Computed values

At the r2SCAN level, the V-W-Ru compound V6WRu in P4/mmm shows an atomic volume of 13.5 Å³ per atom. Experiment gives unstrained NbSe2 (P-6m2) a volume of 21.56 Å³/atom (diffraction). According to rVV10, 1T-niobium diselenide in P-3m1 (ε_[1-100] = -2.4%, uniaxial) has an atomic volume of 22.3 Å³ per atom. According to PBEsol, the Y-Au-Ga compound YAuGa in C2/m has an atomic volume of 20.1 Å³ per atom. According to SevenNet-0 (machine-learned potential), PbGe7SeTe7 in Cm (ε_[100] = -3%, uniaxial) has an atomic volume of 29.0 Å³ per atom. At the r2SCAN level, the titanium cobalt silicide TiCoSi in P-62m shows an atomic volume of 12.7 Å³ per atom. At the AM05 level, AgZnSbO4 in I-4 shows an atomic volume of 16.5 Å³ per atom. At the r2SCAN level, the scandium nitride Sc2N3 in P-3m1 shows an atomic volume of 11.7 Å³ per atom. At the PET-OMat-S (machine-learned potential) level, B3P2As in Pmm2 (at 16 GPa) shows an atomic volume of 11.3 Å³ per atom. According to PBEsol, NaLiMgZrSe4 in P2/m (ε_[100] = -1%, uniaxial) has an atomic volume of 21.3 Å³ per atom. According to PET-MAD-S 1.6+D3(BJ) (machine-learned potential), SeS in P1 (+1% biaxial strain in the (001) plane) (remark: doubtful: it relaxed to a cell whose proportions differ from the given one's by over 8%) has an atomic volume of 27.2 Å³ per atom. According to PBEsol, the Pt-Ni compound Pt5Ni3 in Cmmm (moments aligned ferromagnetically) has an atomic volume of 13.4 Å³ per atom. In the lab, WAlO4 (C2/m) shows a volume of 9.78 Å³/atom (diffraction). At the r2SCAN level, the tungsten aluminum oxide WAlO4 in Cmmm shows an atomic volume of 9.9 Å³ per atom. At the HSE06 level, Mg2GeSe4 in Fd-3m ((001) plane strained biaxially by +1.5%) shows an atomic volume of 23.0 Å³ per atom. At the PET-OMat-S (machine-learned potential) level, ordered Ta1.5Nb0.5O5 in Cm (at 8 GPa) shows an atomic volume of 13.7 Å³ per atom. At the BEEF-vdW level, Hf6VSb2 in P-62m shows an atomic volume of 21.3 Å³ per atom. Experiment gives NiTiO3 (R-3) a volume of 10.08 Å³/atom (diffraction). According to PBEsol, nickel titanate in R32 (R32-ordered, unlike-pair fraction 12%) has an atomic volume of 9.9 Å³ per atom. According to PBEsol, SrAg2Te2 in C2/c has an atomic volume of 30.0 Å³ per atom. At the EAM (force field) level, the Ag-Al compound Ag2Al in Pmmn shows an atomic volume of 16.8 Å³ per atom. According to r2SCAN, NaFeP in P4/nmm (at 1.5 GPa) has an atomic volume of 15.3 Å³ per atom. According to PET-OMat-S (machine-learned potential), Ga6AlN2Sb5 in Cm has an atomic volume of 23.6 Å³ per atom. According to r2SCAN, the vanadium rhenium antimonide V3Re3Sb2 in R32 has an atomic volume of 15.2 Å³ per atom. According to HSE06, the barium hafnium lead oxide BaHfPb2O6 in P4mm has an atomic volume of 14.8 Å³ per atom. According to MACE-MPA-0+D3(BJ) (machine-learned potential), In4TeSeS2 in P1 (Cm-ordered, unlike-pair fraction 60%) has an atomic volume of 29.6 Å³ per atom. According to HSE06, the magnesium lead zinc selenide MgPbZn2Se4 in I-42m has an atomic volume of 27.6 Å³ per atom. At the PET-OMat-S (machine-learned potential) level, BaPtTeS6 in P-31m shows an atomic volume of 27.4 Å³ per atom. At the r2SCAN level, the indium gallium aluminum phosphide InGa2Al2P5 in C222 shows an atomic volume of 21.3 Å³ per atom. According to PBEsol, SnSc2Se2Te2 in C2 (ordered C2 structure) has an atomic volume of 27.4 Å³ per atom. According to optPBE-vdW, Na2ScBiSe2S2 in P2/m has an atomic volume of 24.0 Å³ per atom. According to r2SCAN, CdHg3Te4 in Pmn21 (-1.5% biaxial strain in the (001) plane) has an atomic volume of 34.9 Å³ per atom. According to MACE-MPA-0 (machine-learned potential), LaGaN2 in P3121 (-3.6% uniaxial strain along [0001]) has an atomic volume of 15.2 Å³ per atom. According to PET-OMat-S+D3(BJ) (machine-learned potential), Ba2UCu2S5 in C2/m has an atomic volume of 22.5 Å³ per atom. At the MACE-MPA-0 (machine-learned potential) level, Mg2Ru3O8 in C2/m shows an atomic volume of 11.5 Å³ per atom.